{"compound": "PbZnAg₄La₂", "space_group": "R3̄m, #166", "method": "LDA", "crystal density [g/cc]": 9.482, "mean distance to the closest neighbouring atom [Å]": 2.897, "cell parameter a [Å]": 4.964, "length of lattice vector c [Å]": 24.18, "mean distance between the lead site and the 2 closest atoms [Å]": 3.136}
{"compound": "InSc₂YN₄", "space_group": "P4/mmm, #123", "method": "MACE-MPA-0 (machine-learned potential)", "G_VRH [GPa]": 125.2, "isotropic Young's modulus in the Voigt–Reuss–Hill (VRH) scheme [GPa]": 305.4, "elastic stiffness c11 [GPa]": 357.8, "elastic stiffness c12 [GPa]": 73.20, "elastic stiffness c13 [GPa]": 107.8, "elastic stiffness c33 [GPa]": 337.5}
{"compound": "BaSn2PAs", "space_group": "P4mm", "method": "PET-MAD-S 1.6 (machine-learned potential)", "remark": "without LO-TO splitting", "highest-frequency Γ mode without LO–TO splitting [cm^-1]": 226}
{"compound": "VGaO₄", "space_group": "Cmmm, #65", "method": "MACE-MPA-0 (machine-learned potential)", "B0 [GPa]": 174}
{"compound": "ZnSiO₃", "space_group": "R32, #155", "method": "SevenNet-0 (machine-learned potential)", "frequency of the lowest Γ-point optical mode (negative values denote imaginary frequencies) [cm^-1]": 73.16}
{"compound": "ordered RuGe₀.₅Si₀.₅", "space_group": "P2₁, #4", "system": "ε = +4.5% along [100], all other strain components zero", "method": "mBJ", "remark": "doubtful: the gap is so narrow that the bands may be crossed or inverted", "calculated direct band gap [eV]": 0.255, "observed": "unstrained RuGe0.5Si0.5 (alloy, P213): band gap 0.2 eV (electrical transport)"}
{"compound": "ordered Sn₀.₅Si₀.₅O₂", "space_group": "C2, #5", "method": "optB88-vdW", "calculated band gap [eV]": 2.45}
{"compound": "CdLa₂Si", "space_group": "Amm2, #38", "method": "WC", "mean Fermi speed [10⁵ m/s]": 2.039}
{"compound": "Al₂CuIr", "space_group": "P4mm, #99", "method": "BLYP", "heat of formation [eV/atom]": -0.50}
{"compound": "Sn2Ge2SeTe3", "space_group": "Cm", "method": "GGA-PBE", "remark": "doubtful: the gap is so narrow that the bands may be inverted", "direction-averaged hole mass mh (harmonic mean) [m_0]": 0.313}
{"compound": "rock-salt KF", "system": "ε = +1.5% along [111], all other strain components zero", "method": "GGA-PBEsol", "remark": "without LO-TO splitting", "highest-frequency Γ mode without LO–TO splitting [cm^-1]": 177, "observed": "unstrained KF (Fm-3m): highest zone-centre phonon 185.8 cm⁻¹"}
{"compound": "TiPt3", "space_group": "Pm-3m", "system": "on the lattice of TiCo3", "method": "optB88-vdW", "calculated band gap [eV]": 0.00}
{"compound": "ordered Ta₁.₅Nb₀.₅O₅", "space_group": "Pm, #6", "method": "LDA", "mean atomic volume [Å^3/atom]": 13.5}
{"compound": "Al₃Y₂N₅", "space_group": "I4/mmm, #139", "method": "r²SCAN", "frequency of the lowest Γ-point optical mode (negative values denote imaginary frequencies) [cm^-1]": -300.9}
{"compound": "Al₂BiLaO₆", "space_group": "P4₂/mcm, #132", "method": "AM05", "remark": "doubtful: it includes the strain energy of another functional's geometry", "heat of formation [eV/atom]": -2.74}
{"compound": "AgAl", "space_group": "Pm3̄m, #221", "method": "PET-OMAD-S (machine-learned potential)", "total-energy difference E − E_P4/mmm [meV atom⁻¹]": 37.06}
{"compound": "ordered Na₀.₅Li₀.₅H", "space_group": "P4/mmm, #123", "system": "(001) plane strained biaxially by +1%", "method": "PBE+D3(BJ)", "direction-averaged hole mass mh (harmonic mean) [m_0]": 0.681, "energy difference ΔE with respect to the unstrained lattice [meV atom⁻¹]": 0.441, "mean biaxial stress (tension positive) [GPa]": 0.722}
{"compound": "Al₂InAs₃", "space_group": "P3m1, #156", "method": "GGA-PBE", "polycrystalline shear wave velocity [km/s]": 2.845, "Debye temperature ΘD from the average sound velocity [K]": 319.2}
{"compound": "NiMo₂TiSi₄", "space_group": "Pm, #6", "system": "uniaxial [100] strain of -2%", "method": "GGA-PBE", "calculated band gap [eV]": 0.00}
{"compound": "In₃SrNaP₄", "space_group": "P4̄3m, #215", "method": "GGA-PBE", "remark": "doubtful: the gap is so narrow that the bands may be inverted", "direction-averaged hole mass mh (harmonic mean) [m_0]": 0.153}
{"compound": "Pb₅Mg₃S₇Se", "space_group": "R3m, #160", "system": "(0001) plane strained biaxially by +0.8%", "method": "r²SCAN", "mean atomic volume [Å^3/atom]": 23.7}
{"compound": "V₂LiO₄", "space_group": "Fd3̄m, #227", "method": "GGA-PBEsol", "density of electronic states g(E) within roughly 0.4 eV on either side of the Fermi level [states/eV per atom]": 0.650, "DOS spin polarization near EF [%]": 63.19, "largest local magnetic moment (spin contribution) [Bohr magnetons]": 0.952}
{"compound": "LuGaPAs", "space_group": "Pmm2", "system": "+1.6% biaxial strain in the (010) plane", "method": "PET-OMat-S (machine-learned potential)", "remark": "without LO-TO splitting", "highest-frequency Γ mode without LO–TO splitting [cm^-1]": 293}
{"compound": "Al5P4As", "space_group": "Imm2", "method": "HSE06@PBE", "calculated band gap [eV]": 2.20}
{"compound": "Ag₂LiSbI₆", "space_group": "P4/m, #83", "method": "SevenNet-l3i5+D3(BJ) (machine-learned potential)", "remark": "without LO-TO splitting", "highest-frequency Γ mode without LO–TO splitting [cm^-1]": 250}
{"compound": "CoMnLa₂Si₂", "space_group": "P4̄m2, #115", "method": "GGA-PBE", "cell parameter a [Å]": 4.098, "length of lattice vector c [Å]": 7.271, "crystal density [g/cc]": 6.091, "mean distance to the closest neighbouring atom [Å]": 2.584, "shortest Mn nearest-neighbour distance [Å]": 2.353, "longest center-to-vertex distance in the Mn coordination polyhedron [Å]": 2.353}
{"compound": "TiTaNbCo9", "space_group": "P4mm", "system": "+2% biaxial strain in the (001) plane", "method": "GGA-PBE", "strain component in the direction normal to (001) [%]": -1.932}
{"compound": "MgCdGe2O6", "space_group": "Pmn21", "method": "PET-OMAD-S (machine-learned potential)", "frequency of the lowest Γ-point optical mode (negative values denote imaginary frequencies) [cm^-1]": 107.5}
{"compound": "Ca₃BN₂Br₃", "space_group": "R32, #155", "method": "PET-MAD-S 1.6 (machine-learned potential)", "heat of formation [eV/atom]": -1.93}
{"compound": "NbK₆PSe₈", "space_group": "R3, #146", "system": "at the lattice parameters of K₆NbSbSe₈", "method": "GGA-PBEsol", "calculated direct band gap [eV]": 1.848}
{"compound": "ordered Cd₀.₅Zn₀.₅S", "space_group": "Pm, #6", "system": "(001) plane strained biaxially by +1.5%", "method": "PET-OMat-S (machine-learned potential)", "energy difference ΔE with respect to the unstrained lattice [meV atom⁻¹]": 3.505, "mean biaxial stress (tension positive) [GPa]": 1.596}
{"compound": "Ni₃IrSi₄", "space_group": "Pm, #6", "system": "(100) plane strained biaxially by -1%", "method": "GGA-PBE", "cell parameter a [Å]": 5.315, "lattice constant b [Å]": 3.327, "length of lattice vector c [Å]": 5.775, "crystal density [g/cc]": 7.816, "mean distance to the closest neighbouring atom [Å]": 2.318, "shortest Ir nearest-neighbour distance [Å]": 2.361}